Q: What does DFT (PBEsol) give for Sr$_{3}$Hf$_{2}$O$_{7}$ [I4/mmm] (in the Sr$_{3}$Ti$_{2}$O$_{7}$ lattice)?
A: The theoretical minimum direct band gap is 3.917 eV.

Task: estimate the DFT (PBEsol) result for Ti$_{3}$Co$_{3}$Ge$_{2}$Si [P$\bar{6}$] (ε$_{biax}$ = +2% in the (0001) plane).
Answer: average volume per atom 13.3 Å³ per atom

Q: What does DFT (PBEsol) give for Zr$_{3}$Si$_{3}$N$_{8}$ [P$\bar{6}$]?
A: The average volume per atom is 13.5 Å³ per atom.

Task: estimate the r2SCAN+D3(BJ) result for In7GaTe4Se4 [Pm] (-1% uniaxial strain along [100]).
Answer: theoretical minimum direct band gap 0.546 eV

Q: What does DFT (PBE) give for YScInN3 [P-3m1] (+3% biaxial strain in the (0001) plane, other dimensions held)?
A: The orientationally averaged effective hole mass (harmonic average) is 0.591 m₀ and the half-trace of the in-plane stress tensor (compression negative) is 11.13 GPa.

Task: estimate the rVV10 result for TiSnTe$_{4}$ [P3m1].
Answer: density 5.977 g/cm^3, ⟨d$_{NN}$⟩ 2.917 Å, a-axis lattice constant 4.041 Å, c-axis length 13.30 Å and average distance from the Ti site to its 6 nearest neighbors 2.846 Å

Task: estimate the r2SCAN meta-GGA result for Ag$_{3}$Bi [Pmm2].
Answer: density of electronic states g(E) within roughly 0.2 eV on either side of the Fermi level 0.294 states/eV per atom and mean Fermi speed 9.775 10⁵ m/s

Q: What does DFT (PBEsol) give for Ni$_{2}$In$_{2}$Bi [P3m1]?
A: The density of electronic states g(E) within roughly 0.2 eV on either side of the Fermi level is 0.508 states/eV per atom.

Q: What does SevenNet-0 (machine-learned potential) give for double perovskite BYNO (ε$_{biax}$ = +1.5% in the (110) plane)?
A: The average volume per atom is 16.0 Å³ per atom.
Measurements on unstrained Ba2YNbO6 (Fm-3m) find a volume of 14.99 Å³/atom (diffraction).

Q: What does PET-OMat-S (machine-learned potential) give for wurtzite AlSb [P63mc] (-2.25% uniaxial strain along [0001])?
A: The average volume per atom is 29.8 Å³ per atom.
Experimentally, unstrained AlSb (F-43m) has a volume of 28.86 Å³/atom (diffraction).

Task: estimate the vdW-DF2 result for copper indium diselenide [P$\bar{4}$m2] (under 1.5 GPa).
Answer: average volume per atom 27.7 Å³ per atom
In experiments on CuInSe2 (I-42d) at ambient pressure, the volume is 24.29 Å³/atom (diffraction).

Task: estimate the DFT (PBEsol) result for Mg2PBr [P-6m2] (+4.5% shear strain between [1-100] and [11-20]).
Answer: strain energy 0.605 meV/atom and shearing stress (τ) 0.178 GPa

Q: What does r2SCAN meta-GGA give for Mn$_{2}$Re$_{2}$O$_{7}$ [I4$_{1}$/amd]?
A: The largest atomic spin magnetic moment is 4.550 μ_B.

Task: estimate the PBE+U result for YCrSnO$_{5}$ [P$\bar{1}$].
Answer: average volume per atom 15.4 Å³ per atom

Task: estimate the PET-OMat-S+D3(BJ) (machine-learned potential) result for gallium sesquisulfide [P$\bar{3}$m1] (in the In$_{2}$S$_{3}$ lattice).
Answer: isotropic shear modulus μ (Hill approximation) 8.39 GPa, Young's modulus (Voigt–Reuss–Hill average) 19.67 GPa, c$_{11}$ 64.07 GPa, c$_{12}$ 29.17 GPa, c$_{13}$ -4.48 GPa and c$_{33}$ 1.75 GPa

Q: What does HSE06@PBE give for HfSn$_{3}$O$_{8}$ [P$\bar{4}$m2]?
A: The theoretical band-gap energy is 2.51 eV.